Computed values

Crystal	Symmetry	Case	Functional	Remark	Result	measured
SnSiGe2	Pmn21	(100) surface, 8.2 Å film, hydrogen-capped	r2SCAN	-	E_surf with the bulk solid and H2 molecules as reference states 0.281 J/m2	-
TaSnSe4	P2/m	-	PBE+D3(BJ)	-	D(E) averaged from about 0.2 eV below to about 0.2 eV above EF 0.421 states/eV per atom	-
AlAs5Ga7P3	Pm, monoclinic	-	GFN1-xTB (tight binding)	-	volume per atom 23.1 Å³/atom	-
Pb2AlGa3O8	P1	-	PBEsol	-	energy relative to the composition-weighted average of PbGa2O4 and PbAl2O4 in their Ama2 forms 2.716 meV/atom	-
tellurium	Pm-3m, cubic	-	PET-OMAD-S (machine-learned potential)	-	volume per atom 31.1 Å³/atom	Te (P3121): volume 34.00 Å³/atom (diffraction)
MnP-type PdSi	Pnma	(010) surface, 3.4 Å film	PBEsol	-	workfunction 4.63 eV	-
SiGe5N8	Pm	Sb substituting for Ge (site 2 of 5), 10% Sb	r2SCAN	-	unit-cell parameter a 7.912 Å; b-axis lattice constant 3.099 Å; cell length c 7.987 Å; ⟨dNN⟩ (dopant site, 4-fold coordination) 2.033 Å; ΔV/V (per-atom volumes) 2.538 %	-
SnSb2Se2Te2	R3m	Li substituting for Sn, 1 in 4	r2SCAN+rVV10	-	ΔE_sub -1.10 eV	-
ordered Sn0.5Si0.5O2(100) surface	I-4, tetragonal	film thickness 7.9 Å	PBE+D3(BJ)	-	calculated direct band gap 3.156 eV	-
AlGaInO6Sc	Cm, monoclinic	-	MACE-MPA-0 (machine-learned potential)	-	elastic Debye temperature θD 468.8 K	-
GaAlP2	Pmn21	(100) surface, 5.8 Å film	PBEsol	-	E_surf 0.90 J/m2	-
ordered AlP0.5As0.5(11-20) surface	R3m, rhombohedral	film thickness 7.9 Å	PBE+D3(BJ)	doubtful: it includes the strain energy of another functional's geometry	E_surf 1.01 J/m2	-
CuPt-type In0.5Ga0.5As(11-20) surface	-	film thickness 6.3 Å	PBE	-	ionization potential (IP) 4.97 eV	-
HfSe2	-	P substituting for Se in a sheet, 12.5% P	PBE	-	workfunction 5.38 eV	-
CuAu-type BiNa(110) surface	-	film thickness 9.6 Å	PBEsol	-	E_surf 0.32 J/m2	-
2H-zinc sulfide(11-20) surface	-	film thickness 5.8 Å	PBE	-	average nearest-neighbor distance ⟨dNN⟩ 2.295 Å; extent of the slab's atomic coordinates along the surface normal 4.061 Å; shortest interatomic contact 2.266 Å	-